DFT results

GeHf2C3 (P3m1) by DFT (PBEsol) (remark: without LO-TO splitting) -> top optical phonon 712 cm⁻¹
rhombohedral NaSr$_{2}$O$_{6}$I (R$\bar{3}$) by PBEsol+D3(BJ) (remark: doubtful: the cell is unstable against strain in DFT) -> elastic constant C11 134.3 GPa, elastic constant C12 77.26 GPa, elastic constant C13 54.41 GPa, elastic constant C33 155.4 GPa, elastic constant C44 9.20 GPa
AuInTe2 (P1) by r2SCAN+D4 -> calculated band gap 1.16 eV
tetragonal LuZrTaO$_{6}$ (P4$_{2}$nm) by DFT (PBEsol) -> volume 12.7 Å³ per atom
hexagonal SrMg$_{2}$Ag$_{3}$ (P6/mmm) by WC -> volume 22.3 Å³ per atom
Cs2ZnH4 (I4/mmm) by AM05 -> mean electronic relative permittivity 4.861, long-wavelength refractive index (mean over directions) 2.205, birefringence (extraordinary less ordinary index) -0.264
orthorhombic Mo$_{2}$CSi (Pmm2) by HSE06 hybrid DFT -> density of states within about 0.2 eV of the Fermi level 0.354 states/eV per atom, mean Fermi velocity 4.862 10⁵ m/s, shear modulus (Hill average) 107.5 GPa, Young's modulus (Hill average) 283.5 GPa, Poisson's ratio (Hill average) 0.318, longitudinal speed of sound in a polycrystal 7.261 km/s
trigonal CdHg$_{5}$Te$_{6}$ (P3m1), uniaxially strained by +0.8% along [0001] by r2SCAN meta-GGA -> volume 35.6 Å³ per atom
rhombohedral In$_{3}$Al$_{2}$P$_{3}$As$_{2}$ (R3m) by HSE06 hybrid DFT -> volume 24.6 Å³ per atom
tetragonal MgSc$_{2}$CSn (P4/mmm) by DFT (PBEsol) -> volume 17.7 Å³ per atom
Pb5Se4Te (R-3m) by DFT-LDA (remark: doubtful) -> hole mass (harmonic mean over directions) 0.120 m_e
BaPt3Ga4 (P4/mmm) by PET-OMAD-S (machine-learned potential) -> elastic constant C44 30.84 GPa, Poisson's ratio (Hill average) 0.399, longitudinal speed of sound in a polycrystal 3.377 km/s, transverse speed of sound in a polycrystal 1.387 km/s, elastic Debye temperature 173.8 K
monoclinic KNaIn$_{2}$Br$_{4}$ (P2/m) by MACE-MPA-0 (machine-learned potential) -> volume 36.0 Å³ per atom
AlN, -3.6% biaxial strain parallel to (10$\bar{1}$0) by HSE06 hybrid DFT -> calculated smallest direct gap 5.876 eV [experiment: unstrained AlN (adamantine, P63mc): band gap = 6.2 eV (300 K)]
tetragonal BaSrTa$_{2}$N$_{2}$O$_{4}$ (I4mm) by r2SCAN+D3(BJ)-ATM -> mean electron mass 0.51 electron masses
monoclinic Li$_{2}$PtO$_{3}$ (C2/m), uniaxially strained by +2.25% along [100] by LAK -> calculated band gap 2.49 eV [experiment: unstrained Li2PtO3 (C2/m): band gap = 2.3 eV (UV-visible reflectance)]